Calculated properties

compound & symmetry & case & theory & remark & result & experiment \\
\hline
tetragonal BaCaSb & P4/nmm, no. 129 & - & PET-MAD-S 1.6 (machine-learned potential) & - & cell volume per atom 37.1 Å^3/atom & - \\
rhombohedral BiAlO3 & R3c, no. 161 & +2.4% [11-20] uniaxial strain, lateral dimensions fixed & PET-MAD-S 1.6 (machine-learned potential) & - & energy difference ΔE with respect to the unstrained lattice 5.724 meV atom⁻¹; uniaxial stress (+ tensile, − compressive) 6.796 GPa & - \\
orthorhombic C5H3At2N & Fmm2, no. 42 & - & DD-PBE0 & - & calculated minimum vertical band gap 4.681 eV & - \\
orthorhombic In2C3P6 & Cmmm, no. 65 & - & DFT-r2SCAN & - & crystallographic density Dx 3.335 g/cm^3; average nearest-neighbor distance 1.828 Å; cell length a 3.661 Å; unit cell dimension b 19.06 Å; c 6.446 Å; P-site bond distance averaged over the first neighbor shell 1.626 Å & - \\
monoclinic TiTa2Nb4 & C2/m, no. 12 & - & DFT-r2SCAN & - & DOS near EF (about ±0.2 eV) 1.360 states/eV per atom & - \\
InGaMgO4 & R3m & - & DFT-r2SCAN & - & shear modulus (VRH average) 66.96 GPa; isotropic Young's modulus in the Voigt–Reuss–Hill (VRH) scheme 177.4 GPa; C11 258.5 GPa; C12 140.6 GPa; C13 117.5 GPa & - \\
B2 CoFe & Pm-3m & - & DFT-r2SCAN & - & net magnetic moment μ 2.41 μB/atom & saturation moment per atom 2.35 μB (CsCl type (B2), atomically ordered) \\
monoclinic C2H3AuClN & P21/m, no. 11 & external pressure of 1.5 GPa & evGW0@r²SCAN & - & calculated band-gap energy 5.44 eV & - \\
Au7Cu & I4/mmm & - & EAM (force field) & - & wavenumber of the lowest-lying optical phonon at the Brillouin zone centre (negative if imaginary) 58.13 cm-1 & - \\
monoclinic MoAu4 & C2/m, no. 12 & - & DFT-r2SCAN & - & calculated band-gap energy 0.00 eV & - \\
Cd4HgS3Te2 & Cm & - & Stillinger-Weber (force field) & without LO-TO splitting & highest Γ-point phonon frequency 363 cm-1 & - \\
cubic PtMg7 & Fm-3m, no. 225 & - & DFT-HSE06 & - & calculated band-gap energy 0.00 eV & - \\
tetragonal V3MoC4 & P4/mmm, no. 123 & - & GFN1-xTB (tight binding) & - & C44 87.84 GPa; Poisson's ratio νH in the Hill approximation 0.286; longitudinal sound velocity vl (polycrystalline) 7.537 km s⁻¹; vt (polycrystal) 4.128 km s⁻¹; θD from the mean sound velocity 659.6 K & - \\
tetragonal MoNiCuAl & P4mm, no. 99 & +1% biaxial strain parallel to (100) & DFT-r2SCAN & - & calculated band-gap energy 0.00 eV & - \\
rhombohedral MgGa2GeO6 & R3, no. 146 & - & HLE17 & - & CBM effective mass 0.31 m_e & - \\
C54 TiGe2 & Fddd & +3% uniaxial strain along [100] & DFT (LDA) & - & cell volume per atom 15.6 Å^3/atom & unstrained TiGe2 (Fddd): volume 15.97 Å³/atom (diffraction) \\
hexagonal Ag2PbSnO4 & P-6m2, no. 187 & external pressure of 9 GPa & PET-OMAD-S (machine-learned potential) & - & cell volume per atom 15.2 Å^3/atom & - \\
monoclinic C7H8N4Te & P21, no. 4 & external pressure of 3 GPa & HSE06+D3 & - & calculated minimum vertical band gap 1.877 eV & - \\
monoclinic AlNi & C2/m, no. 12 & +3% equibiaxial strain in (001), other strain components zero & MS-B86bl & - & DOS near EF (about ±0.2 eV) 0.432 states/eV per atom & - \\
trigonal MgCdHg2S4 & P3m1, no. 156 & - & MACE-MPA-0 (machine-learned potential) & - & shear modulus (VRH average) 15.22 GPa; isotropic Young's modulus in the Voigt–Reuss–Hill (VRH) scheme 41.50 GPa; C11 71.46 GPa; C12 43.83 GPa; C13 35.26 GPa; C33 83.41 GPa & - \\
monoclinic Ba2Au2Zn & C2/m, no. 12 & +0.8% biaxial strain parallel to (001) & DFT-HSE06 & - & DOS near EF (about ±0.2 eV) 0.578 states/eV per atom & - \\
hexagonal TaSn2 & P6422, no. 181 & - & OFR2 & - & cell volume per atom 20.2 Å^3/atom & TaSn2 (Fddd): volume 22.04 Å³/atom (diffraction) \\
beta-tin Si & I41/amd & - & PBEsol+D3 & - & DOS near EF (about ±0.4 eV) 0.353 states/eV per atom; ΔE relative to P6/mmm -2.45 meV atom⁻¹ & - \\
trigonal WHfS2Te2 & P-3m1, no. 164 & lattice parameters set to WMoS2Te2 values & r²SCAN+D3(BJ) & - & DOS near EF (about ±0.4 eV) 0.481 states/eV per atom & - \\
tetragonal SrYFe2O5 & P4/mmm, no. 123 & - & LAK & doubtful: it includes the strain energy of another functional's geometry & formation energy per atom -2.61 eV/atom & - \\
tetragonal Au2CdSiSe4 & I-42m, no. 121 & - & DFT-PBEsol & - & formation energy per atom -0.19 eV/atom & - \\
monoclinic C2CdN2Se2 & P21/c, no. 14 & - & r²SCAN+D3(BJ) & - & CBM effective mass 0.98 m_e & - \\
trigonal In2GaSe2S & P3m1, no. 156 & external pressure of 1 GPa & HLE17 & - & CBM effective mass 0.18 m_e & - \\
trigonal Ni2CuSn2 & P3m1, no. 156 & lattice parameters set to Ni2AuSn2 values & DFT-r2SCAN & - & average nearest-neighbor distance 2.584 Å; avg. NN distance at the Cu site (11 neighbors) 2.814 Å & - \\
tetragonal U2RuGa8 & P4/mmm, no. 123 & uniaxial [001] strain of +0.8% & DFT-PBEsol & not the ground state & calculated band-gap energy 0.00 eV & - \\
monoclinic NaNCO & Cm, no. 8 & - & rVV10 & - & CBM effective mass 0.65 m_e & - \\
monoclinic RuPt2PdSi4 & Pm, no. 6 & - & DFT-r2SCAN & - & DOS near EF (about ±0.2 eV) 0.242 states/eV per atom & - \\